Computed values

At the GGA-PBE level, Ta₂SnPbS₄ (space group P6̄m2, No. 187) (2/2 superlattice) (remark: doubtful) shows a density of states within about 0.4 eV of the Fermi energy of 0.309 states/eV per atom.

At the PW91 level, Os (space group P63/mmc) shows a volume per atom of 14.3 Å^3/atom. In experiments on Os (P63/mmc), the volume is 13.99 Å³/atom (diffraction).

According to PET-OMat-S (machine-learned potential), MoSiC₂ (space group P6₃mc, No. 186) has a stiffness matrix element C44 of 56.22 GPa and a max. Γ phonon freq. (computed cell) of 781.8 cm⁻¹.

According to GGA-PBEsol, Hf2N (space group P42/mnm) has a density of states within about 0.4 eV of the Fermi energy of 0.427 states/eV per atom.

At the r²SCAN level, Ca2PbSn5 (space group Pmmm) shows a density of states within about 0.4 eV of the Fermi energy of 0.395 states/eV per atom.

At the DFT-LDA level, a sheet of Bi2SeTe2 (two layers, parallel, Te over Te) shows a bilayer binding energy of 0.304 J/m^2.

At the SCAN level, ordered CoGe₀.₅Si₀.₅ (space group P2₁/m, No. 11) shows a density of states within about 0.4 eV of the Fermi energy of 0.335 states/eV per atom, an electron spin polarization in an energy window around EF of -13.50 % and a maximum local spin moment of 0.677 μ_B.

According to GGA-PBE, Ni2AgSn (space group Fm-3m) has a volume per atom of 15.0 Å^3/atom.

At the DFT-LDA level, Na2SiO3 (space group Cmc21) shows a lattice parameter a of 10.40 Å, a unit-cell parameter b of 5.998 Å, a lattice parameter c of 4.733 Å, a density of 2.745 g/cc, an average nearest-neighbor distance of 1.829 Å and an average distance between Si and its 4 nearest neighbours of 1.640 Å. Measurements on Na2SiO3 (Cmc21) find a = 10.43, b = 6.02, c = 4.81 Å (diffraction, on the paper's own axes) and a density of 2.614 g/cm³.

According to DFT-LDA, a 2D sheet of Cr₂S₂Se (bilayer, 180° twist, S on top of Cr) has a magnetic moment per atom of 0.80 Bohr magnetons per atom.

At the GGA-PBE level, H₂CaCdO₂Cl₂ (space group P3m1, No. 156) (3/3 superlattice) shows an effective mass of electrons of 0.52 m_e.

According to MS2, Cs2CdPbBr6 (space group P4/mmm) (1 + 1 superlattice) (remark: doubtful: it includes the strain energy of another functional's geometry) has a formation energy from the elements of -1.39 eV per atom.

According to GGA-PBE, NiPtPd2Si4 (space group Pm) (1 + 1 superlattice) has an average distance between Pt and its 10 nearest neighbours of 2.647 Å and an average distance between Ni and its 10 nearest neighbours of 2.593 Å.

According to SCAN, AgPd (space group P3m1) (2 + 2 superlattice) (remark: doubtful) has a density of states within about 0.4 eV of the Fermi energy of 0.683 states/eV per atom.

At the GGA-PBEsol level, DyIr₃B₂ (space group P6/mmm, No. 191) shows a magnetic moment per atom of 0.80 Bohr magnetons per atom.

According to revPBE, ordered Nb₀.₅Ta₀.₅Si₂ (space group F222, No. 22) has a density of states within about 0.4 eV of the Fermi energy of 0.314 states/eV per atom.

At the PBE0@PBE level, a 2D sheet of ordered In₀.₅Ga₀.₅Se (180°-twisted bilayer, Se-on-Se stacking) (remark: doubtful) shows an EA of 4.02 eV.

According to PET-MAD-S 1.6 (machine-learned potential), ordered Hf₀.₅Ti₀.₅ (space group P6̄m2, No. 187) (1/1 superlattice) has a volume per atom of 20.1 Å^3/atom.

At the DFT-LDA level, CuAgIn2S4 (space group P-4m2) (2 + 2 superlattice) shows a formation energy from the elements of -0.57 eV per atom.

At the GGA-PBE level, cubic BaTiO3 (space group Pm-3m) shows a lattice parameter a of 4.027 Å, a density of 5.930 g/cc, an average nearest-neighbor distance of 2.180 Å and an average distance between Ba and its 12 nearest neighbours of 2.848 Å. Measurements on BaTiO3 (Pm-3m) find a = 4.01 Å (cubic perovskite, just above 120 C) and a density of 6 g/cm³ (cubic perovskite).

According to r²SCAN, LaYLuAlO₆ (space group R3, No. 146) (1/1 superlattice) has a volume per atom of 13.3 Å^3/atom.

At the PET-OMat-S (machine-learned potential) level, NbSbTe₈ (space group P422, No. 89) (1/1 superlattice) shows a bulk modulus of 18 GPa.

According to GGA-PBEsol, La2MnCoGe2 (space group P-4m2) (remark: doubtful) has a density of 7.390 g/cc, an average nearest-neighbor distance of 2.633 Å, a lattice parameter a of 4.134 Å, a lattice parameter c of 7.060 Å and an average distance between Ge and its 4 nearest neighbours of 2.434 Å.

According to rev-vdW-DF2, a 2D sheet of MoS₂ has a valence band maximum below the vacuum level of 6.13 eV.

According to GFN1-xTB (tight binding), InGa3As4 (space group Pmm2) has a volume per atom of 24.3 Å^3/atom.

According to PBEsol+D3, a sheet of GeSSe (two layers, turned 180°, S over S) (remark: doubtful) has a work function of 5.67 eV.

At the HSEsol level, ScInN2 (space group P3m1) (1 + 1 superlattice) shows a calculated VBM–CBM gap of 2.47 eV.

At the PET-MAD-S 1.6 (machine-learned potential) level, Mo₆IrPt (space group Pm3̄, No. 200) (1/1 superlattice) shows a Voigt–Reuss–Hill shear modulus of 74.73 GPa, an E_VRH of 200.5 GPa, a max. Γ phonon freq. (computed cell) of 186.8 cm⁻¹, a ν (Hill average) of 0.342, a longitudinal wave speed cL in a polycrystal of 4.894 km s⁻¹ and a transverse acoustic velocity vT in polycrystalline form of 2.400 km s⁻¹.

At the GGA-PBE level, ordered ZnS₀.₇₅Se₀.₂₅ (space group Cm, No. 8) shows a volume per atom of 21.0 Å^3/atom.

According to rev-vdW-DF2, PbSnTeSe (space group P4/mmm) has a formation energy from the elements of -0.45 eV per atom.

At the GGA-PBE level, L12 Ni3Pt (space group Pm-3m) shows a volume per atom of 12.2 Å^3/atom.

At the MACE-MPA-0 (machine-learned potential) level, ordered LaBr₁.₅Cl₁.₅ (space group P3̄, No. 147) (2/2 superlattice) shows a bulk modulus of 28 GPa.